Computed values

La4 Te3 (I-43d, cubic) was studied in r2SCAN+rVV10, where its V/N equals 31.5 Å^3/atom.

Experiment gives AgInS2 (Pna21) a volume of 24.22 Å³/atom (diffraction). orthorhombic AIS was studied in r2SCAN+rVV10, where its V/N equals 24.3 Å^3/atom.